Computed values

| crystal | space group | case | functional | remark | result | measured |
|---|---|---|---|---|---|---|
| ordered ScTe0.5S0.5 | R3m, #160 | - | vdW-DF | - | mean carrier speed at the Fermi energy 2.480 10⁵ m/s | - |
| pseudowollastonite-type SrSiO3 | - | +3.6% biaxial strain in the (001) plane, other dimensions held | GW (G0W0 from PBEsol) | - | calculated bandgap energy 6.75 eV | - |
| CaTe | P63/mmc, #194 | +1% uniaxial strain along [1-100] | DFT-r2SCAN | - | E_strained − E_unstrained 0.546 meV per atom; applied uniaxial stress (σ > 0 for tension) 0.555 GPa | - |
| NS | P21/c, #14 | at 3 GPa | HSE06+D3 | without LO-TO splitting | highest phonon wavenumber at q = 0 (without LO–TO splitting) 1019 1/cm | - |
| Al2RhPt2Ru | P-4m2, #115 | - | DFT-HSE06 | - | volume 16.6 Å^3/atom | - |
| PbSiS2Se2 | C2 | - | DFT-r2SCAN | - | orientationally averaged effective hole mass (harmonic average) 0.601 m_e | - |
| Al2InN3 | P-3m1, #164 | -0.8% uniaxial strain along [11-20] | SG4 | - | calculated E_g (direct) 2.901 eV | - |
| Zn3CaTe4 | P-4m2, #115 | - | PET-OMAD-S (machine-learned potential) | without LO-TO splitting | highest phonon wavenumber at q = 0 (without LO–TO splitting) 240 1/cm | - |
| Rh2Ti2SbAs | P-4m2, #115 | - | DFT-PBEsol | - | volume 17.5 Å^3/atom | - |
| Al3Ag | P2/c, #13 | - | rev-vdW-DF2 | - | DOS near E_F (about ±0.2 eV) 0.330 states/eV per atom | - |
| Nb5W | C2/m | - | DFT-PBEsol | - | DOS near E_F (about ±0.4 eV) 1.185 states/eV per atom; Hill shear modulus 34.26 GPa; E_Hill 97.23 GPa; Γ-point frequency of the computational cell's topmost phonon branch 222.1 1/cm; ν_H 0.419; longitudinal sound velocity v_l (polycrystalline) 4.840 km/s | - |
| Mo2N | Pmmn, #59 | - | DFT-PBEsol | - | volume 11.7 Å^3/atom | Mo2N (I41/amd): volume 11.76 Å³/atom (diffraction) |
| TiZrGe2Te2 | P4mm, #99 | - | DFT-PBEsol | - | ΔE_f -0.75 eV atom⁻¹ | - |
| ordered LaCl1.5I1.5 | P-6, #174 | - | DFT-PBEsol | - | lattice parameter a 7.997 Å; unit-cell edge length c 4.448 Å; volumetric mass density 5.155 g/cc; avg. NN distance r_NN 3.072 Å | - |
| MoTa2CN2 | Pm, #6 | - | MACE-MPA-0 (machine-learned potential) | doubtful: it relaxed to a cell whose proportions differ from the given one's by over 8%; without LO-TO splitting | highest phonon wavenumber at q = 0 (without LO–TO splitting) 481 1/cm | - |
| Ir2Hf2Ca | Fmmm, #69 | - | MS1 | - | DOS near E_F (about ±0.4 eV) 0.579 states/eV per atom | - |
| GaAl3P3Sb | R3m | - | r2SCAN+D3(BJ) | - | electron effective mass m* 0.25 m_e | - |
| Y3Pd2Al | P4/mmm | - | DFT-PBEsol | - | (ρλ)_ab 13.34 10⁻¹⁶ Ω m²; ρ_0λ along c 14.75 10⁻¹⁶ Ω m²; ν_H 0.323; longitudinal sound velocity v_l (polycrystalline) 4.457 km/s; isotropic aggregate V_S 2.277 km/s; Debye temperature from elastic constants 273.1 K | - |
| LaSc2NO2 | P-3m1 | - | DFT-r2SCAN | - | ΔE_f -2.85 eV atom⁻¹ | - |
| ordered InAs0.75Sb0.25 | R3m, #160 | -1.5% biaxial strain in the (0001) plane | DFT (LDA) | without LO-TO splitting | highest phonon wavenumber at q = 0 (without LO–TO splitting) 225 1/cm | - |
| Sc4Se3SCl4 | Fmm2, #42 | - | rVV10 | - | lowest q = 0 optical phonon frequency ν_opt (minus sign if imaginary) 79.53 1/cm | - |
| Sr4GeS5 | I4 | at 4 GPa | DFT-HSE06 | - | lattice parameter a 9.182 Å; unit-cell edge length c 5.857 Å; volumetric mass density 3.924 g/cc; avg. NN distance r_NN 2.767 Å; shortest S–X distance (X in the first shell) 2.367 Å; distance from S to its farthest first-shell neighbor 2.982 Å | - |
| ordered Si0.75Sn0.25 | C2/m, #12 | - | DFT-HSE06 | - | volume 23.3 Å^3/atom | - |
| BaCo2F6 | P-31m | +2.4% uniaxial strain along [11-20] | r2SCAN0 | - | calculated bandgap energy 6.41 eV | - |